MgSi9C9 in P3m1, temperature: 300 / DFT (r2SCAN) / lattice thermal conductivity along c at 300 K by the Boltzmann equation in r2SCAN: 45.15 W/(m K)
ordered W$_{0.75}$Mo$_{0.25}$Te$_2$ in No. 194, temperature: 300 / r2SCAN+rVV10 / lattice thermal conductivity along c at 300 K by the Boltzmann equation in r2SCAN: 2.52 W/(m K)
CaHfNi$_2$BiSb in No. 115, temperature: 300 / DFT (r2SCAN) / lattice thermal conductivity along c at 300 K by the Boltzmann equation in r2SCAN: 6.08 W/(m K)
monoclinic RuP$_4$, temperature: 300 / DFT (r2SCAN) / lattice thermal conductivity along c at 300 K by the Boltzmann equation in r2SCAN: 25.00 W/(m K)
pyrochlore Nd$_2$Zr$_2$O$_7$, temperature: 300 / DFT (r2SCAN) / lattice thermal conductivity along c at 300 K by the Boltzmann equation in r2SCAN: 1.76 W/(m K) [measured: thermal conductivity = 1.6 W/(m K)]
MgSi2C2 in R-3m, temperature: 300 / DFT (r2SCAN) / lattice thermal conductivity along c at 300 K by the Boltzmann equation in r2SCAN: 35.67 W/(m K)
LaAlTeO$_6$ in No. 188, temperature: 300 / DFT (r2SCAN) / lattice thermal conductivity along c at 300 K by the Boltzmann equation in r2SCAN: 11.31 W/(m K)
GaAl3As4 in P-43m, temperature: 300 / DFT (r2SCAN) / lattice thermal conductivity along c at 300 K by the Boltzmann equation in r2SCAN: 48.58 W/(m K)
Zn$_2$AsN$_3$ in No. 36, temperature: 300 / DFT (r2SCAN) / lattice thermal conductivity along c at 300 K by the Boltzmann equation in r2SCAN: 40.25 W/(m K)
CaNiCo2O6 in R-3, temperature: 300 / r2SCAN+rVV10 / lattice thermal conductivity along c at 300 K by the Boltzmann equation in r2SCAN: 9.17 W/(m K)
zinc-blende ZnO, temperature: 300, grain: 20 / DFT (r2SCAN) / lattice thermal conductivity along c at 300 K by the Boltzmann equation in r2SCAN: 52.98 W/(m K) [measured: ZnO (P63mc): thermal conductivity = 55 W/(m K) (along c, 295 K, time-domain thermoreflectance)]
RbBa2GaSe4 in Pnma, temperature: 300 / DFT (r2SCAN) / lattice thermal conductivity along c at 300 K by the Boltzmann equation in r2SCAN: 0.40 W/(m K)